rhombohedral Zr3Si3N8 [R-3m, no. 166] by PET-OMat-S (machine-learned potential) -> elastic constant C44 49.79 GPa, highest zone-centre vibration of the computed cell 856.0 cm⁻¹, Poisson's ratio (Hill average) 0.371, longitudinal speed of sound in a polycrystal 7.592 km/s, transverse speed of sound in a polycrystal 3.440 km/s, elastic Debye temperature 517.4 K
trigonal CoPtNi [P3m1, no. 156] by SevenNet-l3i5 (machine-learned potential) -> elastic constant C44 62.63 GPa, Poisson's ratio (Hill average) 0.335, longitudinal speed of sound in a polycrystal 4.397 km/s, transverse speed of sound in a polycrystal 2.193 km/s, elastic Debye temperature 311.2 K
tetragonal Ti2NbN3 [I4/mmm, no. 139] by PET-MAD-S 1.6 (machine-learned potential) -> elastic constant C44 74.39 GPa, Poisson's ratio (Hill average) 0.303, longitudinal speed of sound in a polycrystal 8.184 km/s, transverse speed of sound in a polycrystal 4.352 km/s, elastic Debye temperature 672.5 K
AuGaAl [F-43m] by DFT (PBE) -> elastic constant C44 36.23 GPa, Poisson's ratio (Hill average) 0.365, longitudinal speed of sound in a polycrystal 3.802 km/s, transverse speed of sound in a polycrystal 1.752 km/s, elastic Debye temperature 220.0 K
Cd2Zn3S3Se2 [R3m] by PET-OMat-S (machine-learned potential) -> elastic constant C44 20.55 GPa, Poisson's ratio (Hill average) 0.314, longitudinal speed of sound in a polycrystal 4.328 km/s, transverse speed of sound in a polycrystal 2.252 km/s, elastic Debye temperature 260.4 K
trigonal CoPdNi [P3m1, no. 156] by EAM (force field) -> elastic constant C44 49.05 GPa, Poisson's ratio (Hill average) 0.344, longitudinal speed of sound in a polycrystal 4.873 km/s, transverse speed of sound in a polycrystal 2.377 km/s, elastic Debye temperature 342.1 K
tetragonal Na2Zn2AsSb [P4mm, no. 99] by SevenNet-0 (machine-learned potential) -> elastic constant C44 11.55 GPa
rhombohedral B2NP [R3m, no. 160] by PET-OMat-S (machine-learned potential) -> elastic constant C44 184.0 GPa
chalcopyrite magnesium silicon phosphide by DFT (PBEsol) -> elastic constant C44 49.62 GPa, Poisson's ratio (Hill average) 0.315, longitudinal speed of sound in a polycrystal 7.164 km/s, transverse speed of sound in a polycrystal 3.723 km/s, elastic Debye temperature 451.7 K
hexagonal HfZrN2 [P-6m2, no. 187] by MACE-MPA-0 (machine-learned potential) -> elastic constant C44 126.8 GPa, Poisson's ratio (Hill average) 0.248, longitudinal speed of sound in a polycrystal 6.589 km/s, transverse speed of sound in a polycrystal 3.812 km/s, elastic Debye temperature 550.9 K
ScZnAlO4 [R3m] by MACE-MPA-0 (machine-learned potential) -> elastic constant C44 58.72 GPa, Poisson's ratio (Hill average) 0.327, longitudinal speed of sound in a polycrystal 7.805 km/s, transverse speed of sound in a polycrystal 3.961 km/s, elastic Debye temperature 591.8 K
rhombohedral Cd2Zn3S4Se [R3m, no. 160] by Stillinger-Weber (force field) -> elastic constant C44 34.82 GPa, Poisson's ratio (Hill average) 0.285, longitudinal speed of sound in a polycrystal 5.223 km/s, transverse speed of sound in a polycrystal 2.862 km/s, elastic Debye temperature 337.2 K
trigonal Zn3STe2 [P3m1, no. 156] by MACE-MPA-0 (machine-learned potential) -> elastic constant C44 15.92 GPa
ilmenite-type sodium niobium oxide [R-3, no. 148] by DFT (PBE) -> elastic constant C44 24.95 GPa, Poisson's ratio (Hill average) 0.288, longitudinal speed of sound in a polycrystal 5.572 km/s, transverse speed of sound in a polycrystal 3.039 km/s, elastic Debye temperature 426.1 K
LaYRu6B4 [P6/mmm] by MACE-MPA-0 (machine-learned potential) -> elastic constant C44 60.52 GPa, highest zone-centre vibration of the computed cell 586.8 cm⁻¹, energy of mixing from LaRu3B2 and YRu3B2 in the P6/mmm structure 17.75 meV/atom, Poisson's ratio (Hill average) 0.334, longitudinal speed of sound in a polycrystal 5.508 km/s, transverse speed of sound in a polycrystal 2.753 km/s
rhombohedral InGaSSe [R3m, no. 160] by PET-OMAD-S+D3(BJ) (machine-learned potential) -> elastic constant C44 11.35 GPa, Poisson's ratio (Hill average) 0.278
ZrTaAlC [P-3m1] by PET-OMAD-S (machine-learned potential) -> elastic constant C44 108.9 GPa, Poisson's ratio (Hill average) 0.233
trigonal Cd5HgS5Se [P31m, no. 157] by PET-OMat-S (machine-learned potential) -> elastic constant C44 14.44 GPa, Poisson's ratio (Hill average) 0.354
Al4PAs2Sb [R3m] by SevenNet-0 (machine-learned potential) -> elastic constant C44 20.57 GPa, Poisson's ratio (Hill average) 0.322, Vickers hardness (empirical estimate) 3.977 GPa, longitudinal speed of sound in a polycrystal 5.339 km/s, transverse speed of sound in a polycrystal 2.735 km/s, elastic Debye temperature 315.3 K
Nb3Mo3Al2C4 [P-3m1] by MACE-MPA-0 (machine-learned potential) -> elastic constant C44 116.0 GPa, Poisson's ratio (Hill average) 0.266
defect stannite HgIn2Te4 by r2SCAN meta-GGA -> elastic constant C44 17.66 GPa, Poisson's ratio (Hill average) 0.275, longitudinal speed of sound in a polycrystal 2.710 km/s, transverse speed of sound in a polycrystal 1.510 km/s, elastic Debye temperature 151.6 K [experiment: C44 21.4 GPa (defect stannite, single crystal, 77 K or room temperature, ultrasonic pulse superposition)]
rhombohedral Sc3BiO6 [R3, no. 146] by MACE-MPA-0 (machine-learned potential) -> elastic constant C44 64.21 GPa, Poisson's ratio (Hill average) 0.308, longitudinal speed of sound in a polycrystal 6.437 km/s, transverse speed of sound in a polycrystal 3.389 km/s, elastic Debye temperature 478.5 K
hexagonal Hf4Zr3Al [P-6m2, no. 187] by SevenNet-0 (machine-learned potential) -> elastic constant C44 15.22 GPa, highest zone-centre vibration of the computed cell 212.7 cm⁻¹, energy of mixing from HfZr and HfAl in the P-6m2 structure -48.98 meV/atom, Poisson's ratio (Hill average) 0.438, longitudinal speed of sound in a polycrystal 3.482 km/s, transverse speed of sound in a polycrystal 1.157 km/s
orthorhombic Ni2GeSi [Pmm2, no. 25] by MACE-MPA-0 (machine-learned potential) -> elastic constant C44 74.99 GPa, Poisson's ratio (Hill average) 0.344
tetragonal Al5Sb4As [I-4, no. 82] by MACE-MPA-0 (machine-learned potential) -> elastic constant C44 33.91 GPa, highest zone-centre vibration of the computed cell 295.0 cm⁻¹
rhombohedral In2TeSe [R3m, no. 160] by MACE-MPA-0+D3(BJ) (machine-learned potential) -> elastic constant C44 7.25 GPa
rhombohedral LuScPt2Bi2 [R3m, no. 160] by DFT (PBE) -> elastic constant C44 38.74 GPa, Poisson's ratio (Hill average) 0.313, longitudinal speed of sound in a polycrystal 3.547 km/s, transverse speed of sound in a polycrystal 1.850 km/s, elastic Debye temperature 213.5 K
chalcopyrite cadmium silicon arsenide [I-42d, no. 122] by DFT (PBEsol) -> elastic constant C44 44.07 GPa, Poisson's ratio (Hill average) 0.292, longitudinal speed of sound in a polycrystal 4.657 km/s, transverse speed of sound in a polycrystal 2.523 km/s, elastic Debye temperature 292.0 K
BN [P-6m2] by rVV10 -> elastic constant C44 4.95 GPa
corundum-type indium sesquioxide [R-3c, no. 167] by r2SCAN meta-GGA -> elastic constant C44 66.42 GPa, Poisson's ratio (Hill average) 0.328, longitudinal speed of sound in a polycrystal 6.088 km/s, transverse speed of sound in a polycrystal 3.080 km/s, elastic Debye temperature 439.9 K
CoCuAl [F-43m] by DFT (PBE) -> elastic constant C44 2.96 GPa, largest spin moment on one atom 0.687 μB, transverse speed of sound in a polycrystal 0.779 km/s
AgGaTe2 [I-42d] by PET-OMat-S (machine-learned potential) -> elastic constant C44 21.52 GPa, Poisson's ratio (Hill average) 0.325, longitudinal speed of sound in a polycrystal 3.281 km/s, transverse speed of sound in a polycrystal 1.670 km/s, elastic Debye temperature 176.0 K [experiment: longitudinal speed of sound 2.99 km/s, Debye temperature 212 K (chalcopyrite)]